Calculated properties

Q: What does PET-MAD-S 1.6 (machine-learned potential) give for ordered Ba₀.₅Sr₀.₅Ge₃ (space group No. 225)?
A: The bulk modulus B0 is 50 GPa.

Task: estimate the PET-OMat-S (machine-learned potential) result for TaCoAl₂ (space group No. 123).
Answer: bulk modulus B0 157 GPa

Q: What does PBE+SOC give for cubic rubidium lead iodide?
A: The bulk modulus B0 is 14 GPa.

Task: estimate the SevenNet-l3i5 (machine-learned potential) result for VWN₂ (space group No. 25).
Answer: bulk modulus B0 366 GPa

Q: What does DFT-PBE give for Pd₂ZnBi (space group No. 225) (on the lattice of Pd2AgBi)?
A: The bulk modulus B0 is 93 GPa.

Q: What does SevenNet-0 (machine-learned potential) give for CuMn₂O₃ (space group No. 139)?
A: The bulk modulus B0 is 141 GPa.

Task: estimate the DFT-PBEsol result for ordered In₀.₇₅Ga₀.₂₅Sb (space group No. 38).
Answer: bulk modulus B0 44 GPa

Q: What does SevenNet-0 (machine-learned potential) give for InGa₃Al₂Sb₆ (space group No. 156)?
A: The bulk modulus B0 is 42 GPa.

In the lab, As (R-3m) shows a bulk modulus of 59 GPa.
Q: What does DFT (LDA) give for As (arsenic) (space group No. 64)?
A: The bulk modulus B0 is 40 GPa.

Measurements on BaSnO3 (Pm-3m) find a bulk modulus of 145.87 GPa (ceramic, 298 K, 95% dense, derived from measured E and G).
Task: estimate the PET-OMAD-S (machine-learned potential) result for cubic barium stannate.
Answer: bulk modulus B0 146 GPa

As measured, ZrGeO4 (I41/a) has a bulk modulus of 238 GPa (high-pressure angle-dispersive powder X-ray diffraction).
Q: What does rigid-ion Morse (force field) give for ZrGeO₄ (zirconium germanate) (space group No. 26) (remark: doubtful: it relaxed to a cell whose proportions differ from the given one's by over 8%)?
A: The bulk modulus B0 is 183 GPa.

Q: What does PET-OMat-S (machine-learned potential) give for Hf₂GeSiS₂ (space group No. 115)?
A: The bulk modulus B0 is 129 GPa.

Task: estimate the DFT-PBEsol result for ZrPtSi (space group No. 62).
Answer: bulk modulus B0 200 GPa

Task: estimate the DFT-r2SCAN result for MgCd₂Te₃ (space group No. 186).
Answer: bulk modulus B0 40 GPa

In experiments on La2O3 (A-type hexagonal, P-3m1), the bulk modulus is 113 GPa.
Task: estimate the DFT-PBEsol result for La₂O₃ (lanthanum oxide) (space group No. 115).
Answer: bulk modulus B0 97 GPa

Q: What does DFT (LDA) give for Bi₂SbTe₃ (space group No. 156)?
A: The bulk modulus B0 is 44 GPa.